First-principles data

GeSiO4 (F-43m, cubic) / GGA-PBEsol / Poisson's ratio (Hill average): 0.359 / longitudinal speed of sound in a polycrystal: 8.788 km/s / transverse speed of sound in a polycrystal: 4.125 km/s / elastic Debye temperature: 518.9 K
rock-salt YSb (Fm-3m) / optB86b-vdW / Poisson's ratio (Hill average): 0.257 / longitudinal speed of sound in a polycrystal: 4.349 km/s / transverse speed of sound in a polycrystal: 2.489 km/s / elastic Debye temperature: 267.3 K
ScPtSb (F-43m), on the lattice of ScNiSb / GGA-PBEsol / Poisson's ratio (Hill average): 0.350 / longitudinal speed of sound in a polycrystal: 5.455 km/s / transverse speed of sound in a polycrystal: 2.618 km/s / elastic Debye temperature: 332.9 K
Sn7Ge (P-43m, cubic) / r²SCAN / Poisson's ratio (Hill average): 0.256 / Vickers hardness (empirical estimate): 4.038 GPa / longitudinal speed of sound in a polycrystal: 3.824 km/s / transverse speed of sound in a polycrystal: 2.191 km/s / elastic Debye temperature: 224.4 K
AlN (aluminum nitride) (Fm-3m, cubic) / GGA-PBE / Poisson's ratio (Hill average): 0.156 / longitudinal speed of sound in a polycrystal: 11.55 km/s / transverse speed of sound in a polycrystal: 7.373 km/s / elastic Debye temperature: 1187 K [experimental value: AlN (P63mc): Poisson's ratio = 0.25 (ceramic, 298 K), longitudinal speed of sound = 10.92 km/s (single crystal, average of measured single-crystal elastic constants), transverse speed of sound = 6360 m/s, Debye temperature = 1150 K (298 K)]
zinc-blende gallium phosphide (F-43m, cubic) / LDA / Poisson's ratio (Hill average): 0.241 / Vickers hardness (empirical estimate): 8.515 GPa / longitudinal speed of sound in a polycrystal: 6.239 km/s / transverse speed of sound in a polycrystal: 3.647 km/s / elastic Debye temperature: 445.7 K [experimental value: Poisson's ratio = 0.307 (zincblende), Knoop hardness = 8.34 GPa, longitudinal speed of sound = 6.33 km/s, transverse speed of sound = 3.75 km/s, Debye temperature = 446 K (300 K)]
SrBr2 (strontium bromide) (Fm-3m, cubic), on the lattice of SrCl2 / r²SCAN / Poisson's ratio (Hill average): 0.386 / longitudinal speed of sound in a polycrystal: 4.174 km/s / transverse speed of sound in a polycrystal: 1.796 km/s / elastic Debye temperature: 197.7 K
SnSiO4 (F-43m, cubic) / PBE+U / Poisson's ratio (Hill average): 0.403 / longitudinal speed of sound in a polycrystal: 7.230 km/s / transverse speed of sound in a polycrystal: 2.921 km/s / elastic Debye temperature: 347.4 K
C (carbon) (Fd-3m, cubic) / GGA-PBE / Poisson's ratio (Hill average): 0.067 / Vickers hardness (empirical estimate): 78.98 GPa / longitudinal speed of sound in a polycrystal: 17.98 km/s / transverse speed of sound in a polycrystal: 12.25 km/s / elastic Debye temperature: 2223 K [experimental value: Poisson's ratio = 0.069 (diamond), Vickers hardness = 98.067 GPa (diamond, CVD diamond), longitudinal speed of sound = 18 km/s (diamond, 293 K), transverse speed of sound = 12.3 km/s (diamond, derived from measured elastic constants), Debye temperature = 1860 K (diamond, 3-layer polytype, calorimetric, fitted where Cm = half of 3R)]
LaPb3 (Pm-3m, cubic), on the lattice of LaIn3 / GGA-PBE / Poisson's ratio (Hill average): 0.331 / longitudinal speed of sound in a polycrystal: 3.167 km/s / transverse speed of sound in a polycrystal: 1.593 km/s / elastic Debye temperature: 175.6 K
LiBr (lithium bromide) (Fm-3m, cubic), on the lattice of LiCl / r²SCAN / Poisson's ratio (Hill average): 0.253 / longitudinal speed of sound in a polycrystal: 5.307 km/s / transverse speed of sound in a polycrystal: 3.051 km/s / elastic Debye temperature: 396.3 K [experimental value: unstrained LiBr (NaCl structure, Fm-3m): transverse speed of sound = 2.072 km/s (polycrystal, derived from elastic constants and density, VRH average); unstrained LiBr (rock salt, Fm-3m): Poisson's ratio = 0.259 (300 K, Hill average of single-crystal elastic constants, ultrasonic pulse), longitudinal speed of sound = 3.613 km/s (300 K, Hill average of single-crystal elastic constants, ultrasonic pulse); unstrained LiBr (rocksalt, Fm-3m): Debye temperature = 274 K (calorimetric, low-temperature limit)]
YP (yttrium phosphide) (Fm-3m, cubic) / GGA-PBE / Poisson's ratio (Hill average): 0.219 / longitudinal speed of sound in a polycrystal: 6.230 km/s / transverse speed of sound in a polycrystal: 3.737 km/s / elastic Debye temperature: 434.2 K
diamond cubic silicon / revTPSS / Poisson's ratio (Hill average): 0.230 / Vickers hardness (empirical estimate): 9.368 GPa / longitudinal speed of sound in a polycrystal: 8.729 km/s / transverse speed of sound in a polycrystal: 5.172 km/s / elastic Debye temperature: 627.2 K [experimental value: Poisson's ratio = 0.22 (polycrystal, polysilicon), Knoop hardness = 1150 kgf/mm², or 11.28 GPa (diamond, 300 K), longitudinal speed of sound = 9.04 km/s, transverse speed of sound = 5.34 km/s, Debye temperature = 645 K (compiled low-temperature limit)]
GeHfO3 (Pm-3m) / GGA-PBE / Poisson's ratio (Hill average): 0.298 / longitudinal speed of sound in a polycrystal: 6.110 km/s / transverse speed of sound in a polycrystal: 3.280 km/s / elastic Debye temperature: 457.1 K
TiSiO4 (titanium orthosilicate) (F-43m, cubic) / PBEsol+U / Poisson's ratio (Hill average): 0.397 / longitudinal speed of sound in a polycrystal: 8.945 km/s / transverse speed of sound in a polycrystal: 3.701 km/s / elastic Debye temperature: 454.1 K
sphalerite zinc telluride / r2SCAN+D4 / Poisson's ratio (Hill average): 0.301 / longitudinal speed of sound in a polycrystal: 3.785 km/s / transverse speed of sound in a polycrystal: 2.019 km/s / elastic Debye temperature: 220.6 K [experimental value: Poisson's ratio = 0.3 (isotropic average of measured elastic constants), longitudinal speed of sound = 3.8 km/s (298 K), Debye temperature = 225 K (cubic, single crystal)]
face-centered cubic cadmium / PBE+SOC / Poisson's ratio (Hill average): 0.444 [experimental value: Cd (P63/mmc): Poisson's ratio = 0.3 (293 K, isotropic solid)]
Cs2SnF6 (cesium hexafluorostannate) (Fm-3m, cubic) / GGA-PBEsol / Poisson's ratio (Hill average): 0.323 / longitudinal speed of sound in a polycrystal: 2.236 km/s / transverse speed of sound in a polycrystal: 1.143 km/s / elastic Debye temperature: 137.6 K
cubic strontium titanate (Pm-3m, cubic) / PW91 / Poisson's ratio (Hill average): 0.237 / longitudinal speed of sound in a polycrystal: 7.972 km/s / transverse speed of sound in a polycrystal: 4.681 km/s / elastic Debye temperature: 671.4 K [experimental value: Poisson's ratio = 0.236, longitudinal speed of sound = 8.03 km/s (perovskite, isotropic aggregate value), transverse speed of sound = 4.778 km/s (perovskite, 298 K, Hill average of single-crystal elastic constants, ultrasonic pulse), Debye temperature = 490 K]
cubic perovskite cesium calcium fluoride (Pm-3m, cubic) / r²SCAN / Poisson's ratio (Hill average): 0.264 / longitudinal speed of sound in a polycrystal: 4.857 km/s / transverse speed of sound in a polycrystal: 2.752 km/s / elastic Debye temperature: 344.6 K
zinc-blende cadmium selenide (F-43m, cubic) / GGA-PBEsol / Poisson's ratio (Hill average): 0.366 / longitudinal speed of sound in a polycrystal: 3.593 km/s / transverse speed of sound in a polycrystal: 1.651 km/s / elastic Debye temperature: 181.9 K [experimental value: CdSe (P63mc): Poisson's ratio = 0.37, longitudinal speed of sound = 3.57 km/s (single crystal, low temperature, resonant Brillouin scattering), transverse speed of sound = 1.622 km/s (polycrystal, 295 K, ultrasonic pulse-echo), Debye temperature = 182 K]
NaLiTa2O6 (Fm-3m, cubic) / GGA-PBEsol / Poisson's ratio (Hill average): 0.272 / longitudinal speed of sound in a polycrystal: 7.362 km/s / transverse speed of sound in a polycrystal: 4.123 km/s / elastic Debye temperature: 592.9 K
V6CuNi (Pm-3, cubic) / optB88-vdW / Poisson's ratio (Hill average): 0.305 / longitudinal speed of sound in a polycrystal: 6.740 km/s / transverse speed of sound in a polycrystal: 3.568 km/s / elastic Debye temperature: 506.9 K
BaCaNb2O6 (Fm-3m, cubic) / GGA-PBEsol / Poisson's ratio (Hill average): 0.305 / longitudinal speed of sound in a polycrystal: 7.230 km/s / transverse speed of sound in a polycrystal: 3.829 km/s / elastic Debye temperature: 540.1 K